DFT results

Crystal; Symmetry; experimental value; Theory; Volume per atom [Å³ per atom]
cubic titanium hydride (TiH); Fm-3m; -; r²SCAN; 9
KInSe2; I4/mcm; KInSe2 (C2/c): volume = 31.17 Å³/atom (diffraction); r2SCAN+rVV10; 28
rhombohedral molybdenum oxide (MoO); R3m; -; r²SCAN; 12
tetragonal calcium manganese germanide (CaMnGe); P4/nmm; volume = 21.68 Å³/atom (diffraction); r²SCAN; 21
monoclinic gold vanadium selenide (AuVSe3); P21/m; -; r2SCAN+rVV10; 23
TiP2TeSe5; Cc; -; r2SCANh; 31
rhombohedral zinc beryllium nitride (ZnBe5N4); R3m; -; r²SCAN; 7
triclinic SrMn(CO3)2; P-1; -; r2SCAN+U; 12